DFT (LDA) predicts that ordered Ge₀.₂₅Si₀.₇₅ (space group P3m1) (+1% biaxial strain in the (10-10) plane) has a unit-cell parameter c of 6.413 angstrom, a crystal density of 3.161 g cm⁻³, a mean distance to the closest neighbouring atom of 2.362 angstrom, a distance from germanium to the closest atom in its first coordination shell of 2.371 angstrom, a longest Ge bond length in the first coordination shell of 2.414 angstrom and a (101̄0) out-of-plane strain of -0.443 %. DFT-PBEsol predicts that ordered W₀.₅Mo₀.₅O₃ (space group P4cc) (-1% biaxial strain in the (100) plane) has a unit-cell parameter c of 7.894 angstrom, a crystal density of 5.893 g cm⁻³, a mean distance to the closest neighbouring atom of 1.812 angstrom, a longest W bond length in the first coordination shell of 1.898 angstrom and a (100) out-of-plane strain of 0.234 %. DFT-PBE gives HfGeO4 (space group I41/a) (+2.25% uniaxial strain along [110]) a unit-cell parameter c of 10.58 angstrom, a crystal density of 8.136 g cm⁻³, a mean distance to the closest neighbouring atom of 1.856 angstrom, a distance from hafnium to the closest atom in its first coordination shell of 2.134 angstrom, a longest Hf bond length in the first coordination shell of 2.278 angstrom and a mean lateral strain ε_lat of -0.753 %. As measured, unstrained HfGeO4 (I41/a) has a = 4.862, c = 10.497 Å. DFT-PBE gives Ta2MoC3 (space group I4/mmm) (-1% uniaxial strain along [100]) a unit-cell parameter c of 13.40 angstrom, a crystal density of 12.49 g cm⁻³, a mean distance to the closest neighbouring atom of 2.191 angstrom, a distance from molybdenum to the closest atom in its first coordination shell of 2.214 angstrom, a longest Mo bond length in the first coordination shell of 2.254 angstrom and a mean lateral strain ε_lat of 0.269 %. DFT-r2SCAN gives Li2PdH4 (space group I4/mmm) (remark: doubtful) a unit-cell parameter c of 5.612 angstrom. DFT-PBE predicts that Sr3Ti2SnO9 (space group P4/mmm) (+2.4% uniaxial strain along [100]) has a unit-cell parameter c of 11.91 angstrom, a crystal density of 5.301 g cm⁻³, a mean distance to the closest neighbouring atom of 2.140 angstrom, a distance from oxygen to the closest atom in its first coordination shell of 1.931 angstrom, a longest O bond length in the first coordination shell of 2.080 angstrom and a mean lateral strain ε_lat of -0.533 %. DFT-PBEsol predicts that Sn₂LaRbO₆ (space group P4/mmm) (+0.75% biaxial strain in the (100) plane) has a unit-cell parameter c of 8.249 angstrom, a crystal density of 6.759 g cm⁻³, a mean distance to the closest neighbouring atom of 2.202 angstrom, a distance from rubidium to the closest atom in its first coordination shell of 2.882 angstrom, a longest Rb bond length in the first coordination shell of 3.129 angstrom and a (100) out-of-plane strain of -0.443 %. DFT-PBE predicts that AlNiY₃S₇ (space group P6₃) (-2% biaxial strain in the (0001) plane) (remark: not the ground state; doubtful) has a unit-cell parameter c of 6.238 angstrom, a distance from nickel to the closest atom in its first coordination shell of 2.424 angstrom, a longest Ni bond length in the first coordination shell of 2.457 angstrom and a (0001) out-of-plane strain of 1.931 %. DFT-PBEsol gives GaP (space group R3̄m) (+0.5% biaxial strain in the (11-20) plane) a unit-cell parameter c of 19.16 angstrom, a crystal density of 4.110 g cm⁻³, a mean distance to the closest neighbouring atom of 2.292 angstrom, a distance from gallium to the closest atom in its first coordination shell of 2.373 angstrom, a longest Ga bond length in the first coordination shell of 2.461 angstrom and a (112̄0) out-of-plane strain of -0.241 %. Experiment gives unstrained GaP (F-43m) a density of 4.13 g/cm³ (theoretical density). DFT-PBEsol predicts that TaSi4C5 (space group R3m) (remark: doubtful) has a unit-cell parameter c of 39.36 angstrom. DFT-PBEsol predicts that TiHfSr₂O₆ (space group I4/m) (+1% biaxial strain in the (110) plane) has a unit-cell parameter c of 8.130 angstrom, a crystal density of 6.452 g cm⁻³, a mean distance to the closest neighbouring atom of 2.103 angstrom, a distance from strontium to the closest atom in its first coordination shell of 2.607 angstrom, a longest Sr bond length in the first coordination shell of 3.119 angstrom and a (110) out-of-plane strain of -0.557 %. DFT (LDA) gives MgHgSe2 (space group R3m) (+1% biaxial strain in the (10-10) plane) a unit-cell parameter c of 20.69 angstrom, a crystal density of 5.890 g cm⁻³, a mean distance to the closest neighbouring atom of 2.580 angstrom, a distance from mercury to the closest atom in its first coordination shell of 2.630 angstrom, a longest Hg bond length in the first coordination shell of 2.642 angstrom and a (101̄0) out-of-plane strain of -1.113 %.